With TPSS, we obtain for a neutral germanium-on-tellurium antisite defect (Ge_Te) (site 2 of 3) in trigonal ordered Sn0.5Ge0.5Se0.5Te0.5 [P3m1] (48-atom simulation cell, with respect to the elemental phases) (remark: doubtful: it includes the strain energy of another functional's geometry) a formation energy of 1.4 eV.
With r2SCAN+rVV10, we obtain for the (10-10) facet of hexagonal ZrFeSb [P63mc] (d_slab = 11.2 Å) a density of states within about 0.2 eV of the Fermi level of 0.457 states/eV per atom, a spin polarisation near the Fermi level of -26.55 % and a largest spin moment on one atom of 3.029 μB.
Calculations on the (110) facet of tetragonal ScZrRuCo [P4mm] (d_slab = 9.0 Å) with r²SCAN (remark: doubtful) yield a largest spin moment on one atom of 1.215 μB.
Calculations on a neutral manganese-on-arsenic antisite defect (Mn_As) in tetragonal CsMnAs [P4/nmm] (simulation box of 24 atoms) with HSE06 yield a spin polarisation near the Fermi level of 15.32 %, a net spin moment of the cell of 5.367 μB and a largest spin moment on one atom of 4.276 μB.
Calculations on a neutral niobium-on-gallium antisite defect (Nb_Ga) in hexagonal Nb2GaN [P63/mmc] (simulation box of 32 atoms) with HSE06 yield a density of states within about 0.4 eV of the Fermi level of 0.393 states/eV per atom.
Calculations on the (10-10) facet of trigonal CrFe3Sb4 [P-3m1] (d_slab = 10.2 Å) with MACE-MPA-0 (machine-learned potential) yield a surface energy of 0.9 J/m².
With PBEsol, we obtain for the (100) surface of CeIrGe3 [I4mm] (4.4 Å film) (remark: doubtful) a net magnetic moment of 0.1 μB per atom.
Calculations on the (10-10) facet of hexagonal Pd6InBi2 [P-62m] (d_slab = 19.5 Å) with PBEsol yield a theoretical band gap of 0.0 eV.
With PBEsol, we obtain for L10 FeNi [P4/mmm] a net magnetic moment of 1.6 μB per atom. Measurements on Fe0.5Ni0.5 (alloy, Fm-3m) find a saturation moment per atom of 1.69 μB (experimental value quoted from Swartzendruber et al.).
Calculations on BaRuP [P4/nmm] with r²SCAN yield a volume of 27 Å³ per atom.
Calculations on rhombohedral Y4Zn3Sn [R-3m] with PBEsol yield an elastic constant C33 of 128.2 GPa, an elastic constant C44 of 32.76 GPa, a Poisson's ratio (Hill average) of 0.277, a longitudinal speed of sound in a polycrystal of 4.348 km/s, a transverse speed of sound in a polycrystal of 2.415 km/s and an elastic Debye temperature of 282.4 K.
Calculations on Lu substituting for Sc (6-fold site) in Sc5InAl2 [I4/mcm] (1 in 20) with HSE06 yield a density of states within about 0.4 eV of the Fermi level of 0.637 states/eV per atom.